First-principles data

compound  symmetry  case  functional  remark  top zone-centre optical mode [cm-1]  experiment
LiAlPF  P6_3mc  -  PET-MAD-S 1.6 (machine-learned potential)  without LO-TO splitting  722  -
MoSe2  -  two-dimensional structure, +2% uniaxial strain in its plane, at right angles to a shortest lattice vector, other dimensions held  GGA-PBEsol  without LO-TO splitting  353  -
Ga2Al2N3Sb  Pm  -  PET-OMAD-S (machine-learned potential)  without LO-TO splitting  772  -
LiGaTe2  R-3m  -  GGA-PBEsol  without LO-TO splitting  266  LiGaTe2 (I-42d): highest zone-centre phonon = 340 cm⁻¹ (Raman and infrared spectra)